First-principles data

* half-Heusler yttrium platinum antimonide, compare: elements: RPBE RPBE equilibrium volume 24.72 Å³/atom, ΔE<sub>f</sub> (RPBE) -1.203 eV atom⁻¹; vs experimental value: volume = 23.05 Å³/atom (diffraction)
* SrCd2Si2 (I4/mmm), compare: mixture: RPBE RPBE equilibrium volume 23.85 Å³/atom, ΔE<sub>f</sub> (RPBE) -0.176 eV atom⁻¹
* zircon-type lanthanum vanadate, compare: elements: RPBE RPBE equilibrium volume 15.95 Å³/atom, ΔE<sub>f</sub> (RPBE) -2.935 eV atom⁻¹; vs experimental value: LaVO4 (P21/c): volume = 13.90 Å³/atom (293 K, diffraction)
* potassium tantalum oxide (Ima2), compare: structure: RPBE RPBE equilibrium volume 16.44 Å³/atom, ΔE<sub>f</sub> (RPBE) -2.477 eV atom⁻¹; vs experimental value: KTaO3 (Pm-3m): volume = 12.69 Å³/atom (298 K, diffraction); KTaO3 (perovskite, Pm-3m): formation enthalpy = -1408 kJ/mol (powder, calorimetry)
* TiCoB (P-62m), compare: mixture: RPBE RPBE equilibrium volume 10.48 Å³/atom, ΔE<sub>f</sub> (RPBE) -0.685 eV atom⁻¹
* Be<sub>3</sub>Nb (R-3m), compare: elements: RPBE RPBE equilibrium volume 10.74 Å³/atom, ΔE<sub>f</sub> (RPBE) -0.235 eV atom⁻¹
* InLi<sub>4</sub> (R-3m), compare: mixture: RPBE RPBE equilibrium volume 19.32 Å³/atom, ΔE<sub>f</sub> (RPBE) -0.203 eV atom⁻¹
* Ba<sub>3</sub>Ho<sub>2</sub>O<sub>6</sub> (R-3c), compare: mixture: RPBE (remark: 4f levels left out) RPBE equilibrium volume 18.89 Å³/atom, ΔE<sub>f</sub> (RPBE) -2.830 eV atom⁻¹
* KNi<sub>2</sub>S<sub>3</sub> (R-3m), compare: mixture: RPBE RPBE equilibrium volume 22.13 Å³/atom, ΔE<sub>f</sub> (RPBE) -0.559 eV atom⁻¹
* Ni<sub>3</sub>SiV<sub>2</sub> (R-3m), compare: mixture: RPBE RPBE equilibrium volume 12.23 Å³/atom, ΔE<sub>f</sub> (RPBE) -0.363 eV atom⁻¹, RPBE max. site moment 1.23 μB
* NaNbSe2 (P63/mmc), compare: elements: RPBE RPBE equilibrium volume 21.40 Å³/atom, ΔE<sub>f</sub> (RPBE) -0.940 eV atom⁻¹; vs experimental value: volume = 20.10 Å³/atom (diffraction)
* PdZrF6 (R-3), compare: mixture: RPBE RPBE equilibrium volume 19.35 Å³/atom, ΔE<sub>f</sub> (RPBE) -2.679 eV atom⁻¹, RPBE max. site moment 1.43 μB
* NiMnAl2O6 (R3), compare: mixture: RPBE RPBE equilibrium volume 9.38 Å³/atom, ΔE<sub>f</sub> (RPBE) -1.955 eV atom⁻¹, RPBE max. site moment 2.39 μB
* CaNi<sub>3</sub>O<sub>6</sub> (C2/m), compare: mixture: RPBE RPBE equilibrium volume 12.30 Å³/atom, ΔE<sub>f</sub> (RPBE) -1.104 eV atom⁻¹, RPBE max. site moment 0.86 μB
* Na5ScO2F4 (P-3m1), compare: mixture: RPBE RPBE equilibrium volume 13.17 Å³/atom, ΔE<sub>f</sub> (RPBE) -2.640 eV atom⁻¹
* YPtIn (P-62m), compare: mixture: RPBE RPBE equilibrium volume 22.64 Å³/atom, ΔE<sub>f</sub> (RPBE) -0.981 eV atom⁻¹
* Cl<sub>11</sub>Cu<sub>2</sub>Li<sub>4</sub>Na<sub>3</sub> (P-1), compare: mixture: RPBE RPBE equilibrium volume 25.90 Å³/atom, ΔE<sub>f</sub> (RPBE) -1.382 eV atom⁻¹, RPBE max. site moment 0.50 μB